vdW-DF-C09 run on MnNbVO₆ (space group #1), on the lattice of CuNbVO6 finished: net moment = 0.6 μB/atom
CAM-B3LYP run on LaFeF6 (space group Fm-3m), -1.6% biaxial strain in the (110) plane finished: net moment = 0.6 μB/atom
r2SCAN meta-GGA run on Ti₂CuAl₃ (space group #166) finished: net moment = 0.3 μB/atom
HSE06 hybrid DFT run on Eu2Cu2In (space group Immm) finished: net moment = 2.9 μB/atom
r2SCAN meta-GGA run on BaInFeF₆ (space group #156) finished: net moment = 0.6 μB/atom
HISS run on Sc₆Co₃NiZn₂ (space group #107) finished: net moment = 0.2 μB/atom
MS-PBEl run on TiPdAs (space group #189) finished: net moment = 0.2 μB/atom
HSE12s run on FeCo₄Ge₃ (space group #123) finished: net moment = 1.4 μB/atom
LDA+U run on Ba₂VSbO₆ (space group #225) finished: net moment = 0.2 μB/atom
r2SCAN meta-GGA run on CrCo5 (space group P-62m) (remark: doubtful) finished: net moment = 0.8 μB/atom
optB86b-vdW+SOC run on L12 PtNi₃ (space group #221) finished: net moment = 0.5 μB/atom; vs experiment: saturation moment per atom = 0.38 μB (Cu3Au type (L1_2), ordered, annealed, ordered; extrapolated to 0 K)
rVV10 run on VSi₂I₆ (space group #12) finished: net moment = 0.3 μB/atom
DFT (PBEsol) run on Zr2Co2Ag (space group Immm), +1.5% biaxial strain in the (001) plane, other dimensions held finished: net moment = 0.1 μB/atom
HSE06 hybrid DFT run on BaCuCrAs2 (space group I-4m2) finished: net moment = 0.6 μB/atom
r2SCAN meta-GGA run on FeB-type MnB, +2% biaxial strain in the (100) plane, other dimensions held finished: net moment = 1.1 μB/atom; vs experiment: unstrained MnB (Pnma): saturation moment per atom = 0.9153 μB (polycrystal, 96.2% dense, 5 K, SQUID magnetometry)
r²SCAN+rVV10 run on MnRuNiGa (space group #119) finished: net moment = 1.0 μB/atom